Computed values

Li4GeO4 (space group Cmcm) by PBE0@PBE => computed smallest direct gap 6.864 eV
Bi4O4Cl3Br (space group Amm2), +3% biaxial strain in the (001) plane by SevenNet-0+D3(BJ) (machine-learned potential) => volume 19.2 Å³ per atom
WTaGe2Si2 (space group P4mm) by MACE-MPA-0 (machine-learned potential) => shear modulus (Hill average) 122.4 GPa, Young's modulus (Hill average) 297.9 GPa, elastic constant C11 298.2 GPa, elastic constant C12 129.2 GPa, elastic constant C13 87.18 GPa, elastic constant C33 377.3 GPa
Re3Co3Pt2 (space group Amm2) by PET-OMat-S (machine-learned potential) => shear modulus (Hill average) 118.3 GPa, Young's modulus (Hill average) 306.6 GPa
AlN, +0.75% (0001) biaxial strain by DFT-PBE => energy relative to the unstrained cell 1.585 meV/atom, mean in-plane stress, positive in tension 3.267 GPa
Sc4In3N7 (space group C2/m), -2% strain applied along the [010] axis by optB88-vdW => computed band gap 1.41 eV
Si2GeO6 (space group C2) by DFT-r2SCAN (remark: doubtful) => hole mass (harmonic mean over directions) 3.318 m_e
CdB2CGe (space group Ima2), 9 GPa by DFT-PBEsol => lattice constant a 7.084 Å, lattice constant b 6.445 Å, lattice constant c 5.349 Å, density 5.948 g/cm³, mean distance to the nearest neighbour 1.799 Å, mean distance from the Cd site to its 14 nearest neighbours 2.790 Å
TaWMo2S8 (space group Imm2), +3.6% (010) biaxial strain by PBE+D3(BJ) => volume 18.8 Å³ per atom
TaTiPd2Si4 (space group Pm) by DFT (LDA) => density of states within about 0.2 eV of the Fermi level 0.353 states/eV per atom
alpha-Co (space group P63/mmc) by optB88-vdW => density of states within about 0.2 eV of the Fermi level 0.900 states/eV per atom, spin polarisation near the Fermi level -64.86 %, largest spin moment on one atom 1.585 μB; vs experiment: ordered moment 1.71 μB (powder, for Co)
PtZnSi (space group F-43m), using the PtCdSi cell parameters by optB88-vdW => density of states within about 0.2 eV of the Fermi level 0.489 states/eV per atom, mean Fermi velocity 8.251 10⁵ m/s